Computed values

Crystal	Space group	Method	Result	experimental value
α-sodium molybdate	-	DFT-r2SCAN	density ρ 3.670 g/cc; nearest-neighbor distance averaged over all atoms 1.947 angstrom; unit-cell edge length a 9.067 angstrom; Mo–neighbour distance averaged over the 4 closest atoms 1.773 angstrom	density = 3.6 g/cm³ (cubic, H1_1 type), a = 9.108 Å (spinel, 298 K)
Fe3NiO4	Pm-3m, No. 221	DFT-PBE	density ρ 6.089 g/cc; nearest-neighbor distance averaged over all atoms 2.147 angstrom; unit-cell edge length a 4.293 angstrom; Fe–neighbour distance averaged over the 6 closest atoms 2.147 angstrom; Ni–neighbour distance averaged over the 6 closest atoms 2.147 angstrom	-
C4HfZr3	I4/mmm, No. 139	DFT-PBE	density ρ 8.032 g/cc; nearest-neighbor distance averaged over all atoms 2.342 angstrom; C–neighbour distance averaged over the 6 closest atoms 2.347 angstrom	-
Mo3TaW4	Pm, No. 6	DFT-r2SCAN	density ρ 15.30 g/cc; nearest-neighbor distance averaged over all atoms 2.607 angstrom; unit-cell edge length a 5.056 angstrom; unit-cell parameter b 5.080 angstrom; unit cell dimension c 5.089 angstrom; β (conventional cell) 90.01 °	-
SiSn3	I-42d, No. 122	DFT-PBEsol	density ρ 6.634 g/cc; nearest-neighbor distance averaged over all atoms 2.821 angstrom; unit-cell edge length a 7.910 angstrom; unit cell dimension c 6.149 angstrom; Sn–neighbour distance averaged over the 6 closest atoms 3.008 angstrom; Si–neighbour distance averaged over the 6 closest atoms 2.849 angstrom	-
CsK3Ag2Bi2	Pm	DFT-PBE	density ρ 4.647 g/cc; nearest-neighbor distance averaged over all atoms 3.283 angstrom; unit-cell edge length a 6.759 angstrom; unit-cell parameter b 6.622 angstrom; unit cell dimension c 7.309 angstrom; β (conventional cell) 105.1 °	-
GeNi2Pd4Sn2	Pm, No. 6	DFT-r2SCAN	density ρ 10.07 g/cc; nearest-neighbor distance averaged over all atoms 2.479 angstrom; unit-cell edge length a 6.274 angstrom; unit-cell parameter b 3.869 angstrom; unit cell dimension c 6.406 angstrom; β (conventional cell) 115.3 °	-
LuO3Y	Cm, No. 8	DFT-r2SCAN	density ρ 7.747 g/cc; nearest-neighbor distance averaged over all atoms 2.198 angstrom; unit-cell edge length a 12.96 angstrom; unit-cell parameter b 3.440 angstrom; unit cell dimension c 6.718 angstrom; β (conventional cell) 116.8 °	-
Be2Br3Cl	Cm, No. 8	PBE+D3(BJ)	density ρ 3.188 g/cc; nearest-neighbor distance averaged over all atoms 2.107 angstrom; unit-cell edge length a 11.69 angstrom; unit-cell parameter b 5.416 angstrom; unit cell dimension c 5.448 angstrom; β (conventional cell) 117.7 °	-
Ge2PbSe4Sn	Pm, No. 6	rVV10	density ρ 5.944 g/cc; nearest-neighbor distance averaged over all atoms 2.707 angstrom; unit-cell edge length a 4.514 angstrom; unit-cell parameter b 4.144 angstrom; unit cell dimension c 11.76 angstrom; β (conventional cell) 90.92 °	-
AlGaIn2S3Se3	P1, No. 1	DFT-PBE	density ρ 4.919 g/cc; nearest-neighbor distance averaged over all atoms 2.485 angstrom; unit-cell edge length a 6.539 angstrom; unit-cell parameter b 6.562 angstrom; unit cell dimension c 6.992 angstrom; Se–neighbour distance averaged over the 4 closest atoms 2.682 angstrom	-
In3GaN4	P-43m	DFT-PBE	density ρ 6.539 g/cc; nearest-neighbor distance averaged over all atoms 2.068 angstrom; unit-cell edge length a 4.924 angstrom; Ga–neighbour distance averaged over the 4 closest atoms 2.001 angstrom; In–neighbour distance averaged over the 4 closest atoms 2.179 angstrom	-
CoMnP	Pnma, No. 62	DFT-PBE	density ρ 7.114 g/cc; nearest-neighbor distance averaged over all atoms 2.258 angstrom; unit-cell edge length a 5.882 angstrom; unit-cell parameter b 3.447 angstrom; unit cell dimension c 6.669 angstrom; Mn–neighbour distance averaged over the 15 closest atoms 2.701 angstrom	a = 5.937, b = 3.5, c = 6.716 Å (diffraction, on the paper's own axes)
Al2O8TaV	I-4, No. 82	DFT-r2SCAN	density ρ 5.993 g/cc; nearest-neighbor distance averaged over all atoms 1.788 angstrom; unit-cell edge length a 4.657 angstrom; unit cell dimension c 10.57 angstrom; Al–neighbour distance averaged over the 8 closest atoms 2.168 angstrom	-
N3Nb4Ta2	C2/m, No. 12	DFT-PBE	density ρ 10.58 g/cc; nearest-neighbor distance averaged over all atoms 2.159 angstrom; unit-cell edge length a 5.325 angstrom; unit-cell parameter b 9.176 angstrom; unit cell dimension c 4.980 angstrom; β (conventional cell) 90.05 °	-
HfZr3O8	P1	DFT-PBEsol	density ρ 7.202 g/cc; nearest-neighbor distance averaged over all atoms 2.064 angstrom; unit-cell edge length a 5.040 angstrom; unit-cell parameter b 5.061 angstrom; unit cell dimension c 5.244 angstrom; Hf–neighbour distance averaged over the 7 closest atoms 2.135 angstrom	-
C4Hf3N2Zr3	P321, No. 150	DFT-PBEsol	density ρ 10.06 g/cc; nearest-neighbor distance averaged over all atoms 2.289 angstrom; unit-cell edge length a 5.579 angstrom; unit cell dimension c 5.422 angstrom; N–neighbour distance averaged over the 6 closest atoms 2.291 angstrom; C–neighbour distance averaged over the 6 closest atoms 2.307 angstrom	-
Ag2Cr3S2Se4Te	P3, No. 143	DFT-PBEsol	density ρ 6.688 g/cc; nearest-neighbor distance averaged over all atoms 2.395 angstrom; unit-cell edge length a 5.541 angstrom; unit cell dimension c 8.210 angstrom; S–neighbour distance averaged over the 3 closest atoms 2.270 angstrom; Se–neighbour distance averaged over the 3 closest atoms 2.406 angstrom	-
CuAgTi3TeP6O24	R3	DFT-r2SCAN	density ρ 3.599 g/cc; nearest-neighbor distance averaged over all atoms 1.626 angstrom; unit-cell edge length a 8.611 angstrom; unit cell dimension c 21.83 angstrom; Cu–neighbour distance averaged over the 6 closest atoms 2.419 angstrom; Ag–neighbour distance averaged over the 6 closest atoms 2.525 angstrom	-
Cd3O4Zn	Pmmm, No. 47	DFT-r2SCAN	density ρ 7.908 g/cc; nearest-neighbor distance averaged over all atoms 2.252 angstrom; unit-cell edge length a 3.233 angstrom; unit-cell parameter b 4.635 angstrom; unit cell dimension c 6.540 angstrom; Cd–neighbour distance averaged over the 6 closest atoms 2.331 angstrom	-
As5GaIn4	Imm2, No. 44	DFT-PBEsol	density ρ 5.541 g/cc; nearest-neighbor distance averaged over all atoms 2.564 angstrom; unit-cell edge length a 4.252 angstrom; unit-cell parameter b 21.25 angstrom; unit cell dimension c 5.995 angstrom; As–neighbour distance averaged over the 4 closest atoms 2.602 angstrom	-
Ga12SSe2Te9	P31m, No. 157	PBE+D3(BJ)	density ρ 5.306 g/cc; nearest-neighbor distance averaged over all atoms 2.529 angstrom; unit-cell edge length a 6.921 angstrom; unit cell dimension c 16.41 angstrom; Se–neighbour distance averaged over the 3 closest atoms 2.562 angstrom; S–neighbour distance averaged over the 3 closest atoms 2.433 angstrom	-
AsSb3	R3m, No. 160	DFT (LDA)	density ρ 6.779 g/cc; nearest-neighbor distance averaged over all atoms 2.823 angstrom; unit-cell edge length a 4.178 angstrom; unit cell dimension c 21.39 angstrom; Sb–neighbour distance averaged over the 6 closest atoms 3.035 angstrom; As–neighbour distance averaged over the 6 closest atoms 2.944 angstrom	-
AlGa2InN2P2	Pm, No. 6	DFT-PBEsol	density ρ 4.732 g/cc; nearest-neighbor distance averaged over all atoms 2.071 angstrom; unit-cell edge length a 5.789 angstrom; unit-cell parameter b 3.617 angstrom; unit cell dimension c 6.222 angstrom; β (conventional cell) 90.27 °	-
C2Si11Sn3	Cm, No. 8	DFT-PBEsol	density ρ 3.700 g/cc; nearest-neighbor distance averaged over all atoms 2.181 angstrom; unit-cell edge length a 26.09 angstrom; unit-cell parameter b 3.690 angstrom; unit cell dimension c 6.642 angstrom; β (conventional cell) 104.7 °	-
C5GeSi3Sn	C222_1, No. 20	DFT-r2SCAN	density ρ 4.775 g/cc; nearest-neighbor distance averaged over all atoms 1.930 angstrom; unit-cell edge length a 4.526 angstrom; unit-cell parameter b 22.79 angstrom; unit cell dimension c 4.526 angstrom; Si–neighbour distance averaged over the 4 closest atoms 1.909 angstrom	-
Cd4O8SiSn	F-43m, No. 216	DFT-PBEsol	density ρ 6.741 g/cc; nearest-neighbor distance averaged over all atoms 1.942 angstrom; unit-cell edge length a 8.937 angstrom; Cd–neighbour distance averaged over the 6 closest atoms 2.306 angstrom	-
As4In6PSb	Cm, No. 8	DFT-PBE	density ρ 5.239 g/cc; nearest-neighbor distance averaged over all atoms 2.656 angstrom; unit-cell edge length a 7.616 angstrom; unit-cell parameter b 13.21 angstrom; unit cell dimension c 7.619 angstrom; β (conventional cell) 109.3 °	-
C3HfNb2	Immm, No. 71	DFT-PBEsol	density ρ 9.753 g/cc; nearest-neighbor distance averaged over all atoms 2.241 angstrom; unit-cell edge length a 3.178 angstrom; unit-cell parameter b 4.499 angstrom; unit cell dimension c 9.534 angstrom; Hf–neighbour distance averaged over the 6 closest atoms 2.259 angstrom	-
PtSe	P4_2/m, No. 84	DFT-PBEsol	density ρ 11.69 g/cc; nearest-neighbor distance averaged over all atoms 2.430 angstrom; unit-cell edge length a 6.709 angstrom; unit cell dimension c 6.917 angstrom; Pt–neighbour distance averaged over the 4 closest atoms 2.440 angstrom	-
AlAs3GaIn2Sb	Pmm2, No. 25	DFT (LDA)	density ρ 5.341 g/cc; nearest-neighbor distance averaged over all atoms 2.521 angstrom; unit-cell edge length a 4.208 angstrom; unit-cell parameter b 8.383 angstrom; unit cell dimension c 5.930 angstrom; Sb–neighbour distance averaged over the 4 closest atoms 2.670 angstrom	-
CdP8Zn3	C222, No. 21	DFT-PBEsol	density ρ 4.072 g/cc; nearest-neighbor distance averaged over all atoms 2.284 angstrom; unit-cell edge length a 10.22 angstrom; unit-cell parameter b 10.53 angstrom; unit cell dimension c 4.217 angstrom; Cd–neighbour distance averaged over the 4 closest atoms 2.586 angstrom	-